{"formula": "zinc tin trioxide (ZnSnO3)", "sg": "C2/m, monoclinic", "case": "(001) slab, 17.6 Å film", "xc": "HSE06@PBE", "calculated lowest direct bandgap [eV]": 2.995, "experimental value": "bulk ZnSnO3 (R-3): band gap = 3.7 eV (powder, optical absorption)"}
{"formula": "MoTaTe4", "sg": "P-6m2, hexagonal", "case": "neutral tellurium monovacancy (next to 3 Mo), 24-atom cell, from the pure elements", "xc": "DFT-PBE", "remark": "doubtful: it includes the strain energy of another functional's geometry", "formation enthalpy [eV]": 2.77}